{"compound": "PbTe", "space_group": "P6_3/mmc, No. 194", "system": "uniaxial [11-20] strain of -0.8%", "method": "PBEsol0", "volume [Å³/atom]": 33.7, "lab value": "unstrained PbTe (Fm-3m): volume = 33.60 Å³/atom (diffraction)"}
{"compound": "AuNO2F6", "space_group": "P2/m, No. 10", "method": "TASK", "remark": "doubtful", "electron effective mass [m_e]": 3.11}
{"compound": "B8 BaO", "system": "uniaxial [1-100] strain of -2.4%", "method": "r2SCAN", "volume [Å³/atom]": 20.4}
{"compound": "CoAlRuCu", "space_group": "I4/mmm, No. 139", "method": "PBEsol+SOC", "density of states within about 0.4 eV of the Fermi level [states/eV per atom]": 0.969, "largest spin moment on one atom [μB]": 1.287, "largest orbital moment on one atom, in size [μB]": 0.064}
{"compound": "MgNiP", "space_group": "P4/nmm, No. 129", "method": "OFR2", "formation energy [eV/atom]": -0.61}
{"compound": "HfVSe2Te2", "space_group": "P2/m, No. 10", "system": "fixed HfZrSe2Te2 cell", "method": "HSE06+D3(BJ)", "calculated band gap [eV]": 0.00}
{"compound": "L12 NbRu3", "space_group": "Pm-3m", "system": "-1% uniaxial strain along [001]", "method": "LDA", "volume [Å³/atom]": 14.0}
{"compound": "GeH4", "space_group": "I-43m", "method": "HSE06+D3", "remark": "doubtful: two programs disagree under rev-vdW-DF2", "volume [Å³/atom]": 15.7}